AgAl (space group P2/m, #10), Au substituting for Ag (Au_{Ag}) (next to 10 Ag and 2 Al), on 1 of 16 sublattice sites by DFT (PBE) (remark: doubtful) → density of states N(E) averaged over approximately EF ± 0.4 eV 0.291 states/eV per atom
GaAlAs2 (space group P3m1, #156), (11-20)-oriented surface, 16.0-Å-thick slab by DFT-LDA → conduction band minimum below the vacuum level 4.23 eV
GeBiSbTe4 (space group R3m, #160), sheet, 1-layer slab by DFT-LDA (remark: doubtful: it includes the strain energy of another functional's geometry) → cleavage energy 0.30 J/m^2
BSbO4 (space group I4_1/amd, #141), (110)-oriented surface, 6.7-Å-thick slab by r2SCAN+D3(BJ)-ATM → γ_surf 1.54 J/m^2
AlB3N4 (space group Pm, #6), Hg substituting for Al (Hg_{Al}), on 1 of 4 sublattice sites by rev-vdW-DF2 → M_tot per cell 0.999 Bohr magnetons, largest local magnetic moment (spin contribution) 0.280 Bohr magnetons
TaNbC2 (space group P-6m2, #187), (11-20)-oriented surface, 7.4-Å-thick slab by BLYP (remark: doubtful: it includes the strain energy of another functional's geometry) → γ_surf 1.99 J/m^2
Al2PAs (space group R3m, #160), Te substituting for As (Te_{As}), on 1 of 7 sublattice sites by DFT (PBE) → unit cell dimension a 3.985 angstrom, length of lattice vector c 19.62 angstrom, average of the 4 shortest interatomic distances from the doping site 2.691 angstrom, relative change in volume per atom 1.191 %
MgLiBi (space group F-43m), (110) surface, 11.4 Å film by BLYP → theoretical VBM–CBM gap 0.00 eV [experiment: bulk MgLiBi (antifluorite type, F-43m): band gap 0.4 eV]
InGaN2 (space group P3m1) by HSE06@PBE → theoretical VBM–CBM gap 1.33 eV [experiment: In0.5Ga0.5N (alloy, wurtzite, P63mc): band gap 1.75 eV (film, 295 K, optical absorption)]
LiBeP (space group P4/nmm), (100) surface, 3.6 Å film by PBE+D3(BJ) → E_vac − E_VBM 4.10 eV
cesium tetrabromoaluminate (space group Pnma, #62), (001)-oriented surface, 10.3-Å-thick slab by DFT-LDA → E_vac − E_VBM 7.15 eV
MgZnSi2O6 (space group R3), V substituting for Si (site 1 of 2), 1 in 8 by DFT (PBEsol) → unit cell dimension a 4.788 angstrom, length of lattice vector c 13.69 angstrom, average of the 6 shortest interatomic distances from the doping site 1.911 angstrom, relative change in volume per atom 1.532 %
WGeSi (space group I4mm), (100) surface, 8.1 Å film by optB86b-vdW → work function φ 5.03 eV
Sr2BrCl2I (space group P-6m2) by r2SCAN meta-GGA → atomic volume 44.3 Å3/atom
SrPd3O4 (space group Pm-3n, #223), neutral missing Sr atom (V_{Sr}), cell size N_atoms = 32 by r2SCAN meta-GGA → average nearest-neighbor outward relaxation at the defect site 0.022 angstrom, displacement d_max of the most displaced host atom 0.057 angstrom
zinc-blende ZnSe (space group F-43m), (110) surface, 8.0 Å film by BLYP+D3(BJ) → E_vac − E_VBM 5.53 eV [experiment: ionisation energy 6.82 eV ((110) face)]
W2MoSi6 (space group C222, #21), (001)-oriented surface, 19.9-Å-thick slab by PET-OMat-S (machine-learned potential) → γ_surf 1.63 J/m^2
rhombohedral lanthanum aluminate (space group R-3c, #167) by WC → theoretical VBM–CBM gap 3.78 eV [experiment: band gap 5.6 eV (single crystal, optical measurement)]
SnC2Si5 (space group Cm, #8) by DFT-LDA → theoretical VBM–CBM gap 0.00 eV
WMo2 (space group Fmmm, #69), (010)-oriented surface, 9.0-Å-thick slab by DFT (PBE) → density of states N(E) averaged over approximately EF ± 0.2 eV 0.936 states/eV per atom
Mg2HfZrTi2O10 (space group Cm) by r2SCAN meta-GGA → theoretical VBM–CBM gap 3.48 eV
In (space group Fm-3m), (001) surface, 11.7 Å film by DFT (PBE) (remark: doubtful) → density of states N(E) averaged over approximately EF ± 0.2 eV 0.435 states/eV per atom
Pt2Ga3 (space group P-3m1, #164), (0001)-oriented surface, 10.4-Å-thick slab by DFT (PBE) (remark: doubtful: it includes the strain energy of another functional's geometry) → γ_surf 0.95 J/m^2
FeNi5Ga2N2 (space group I4/mmm, #139), In substituting for Ni (In_{Ni}) (site 1 of 2), 10% In-doped by DFT (PBE) → density of states N(E) averaged over approximately EF ± 0.4 eV 0.551 states/eV per atom, spin polarisation in the vicinity of the Fermi level -11.76 %, M_tot per cell 4.524 Bohr magnetons, largest local magnetic moment (spin contribution) 2.147 Bohr magnetons